trigonal In2Ga2NAs3 (P3m1) by r²SCAN => cell parameter a 3.974 Å, c lattice constant 13.22 Å, density 5.580 g/cm3, mean nearest-neighbour distance 2.370 Å
sigma-Ta2Al, +1.2% biaxial strain parallel to (110) by r²SCAN => strain component in the direction normal to (110) -0.809 %
orthorhombic CoGaAl2 (Cmcm), -3% biaxial strain parallel to (010) by PET-OMat-S (machine-learned potential) => strain-induced change in total energy 14.21 meV atom⁻¹, average in-plane normal stress (+ tensile, − compressive) -5.546 GPa
tetragonal carbon disulfide (P4_2/mnm) by r2SCAN+rVV10 (remark: doubtful) => directionally averaged hole effective mass (harmonic mean) 1.173 m_e
orthorhombic copper cobalt tin sulfide (Fmm2), under uniaxial strain of -1% in the [010] direction by MACE-MPA-0 (machine-learned potential) => atomic volume 19.4 Å^3/atom [experimental value: unstrained Cu2CoSnS4 (I-42m): volume = 19.63 Å³/atom (diffraction)]
Be2HgSSe2 (Cmc21) by MACE-MPA-0 (machine-learned potential) => atomic volume 19.9 Å^3/atom
Cs3NaTe4 (Immm) by LAK (remark: doubtful: it includes the strain energy of another functional's geometry) => heat of formation -0.96 eV/atom
monoclinic C7H8Se (P2_1) by HSE06+D3 => calculated E_gap 4.41 eV
orthorhombic SrV2O4 (Cmcm) by PET-OMat-S (machine-learned potential) (remark: without LO-TO splitting) => ω_max(Γ) 643 cm-1
monoclinic Ta2CdBr6 (C2/m) by vdW-DF-cx => DOS within ~0.2 eV of E_F 0.270 states/eV per atom
triclinic C4H5IN2O (P-1) by HSE06+D3 => maximum first-shell bond length around oxygen 1.399 Å
tetragonal Cs2InCl5 (P4/mmm) by GGA-PBEsol (remark: doubtful) => directionally averaged hole effective mass (harmonic mean) 1.583 m_e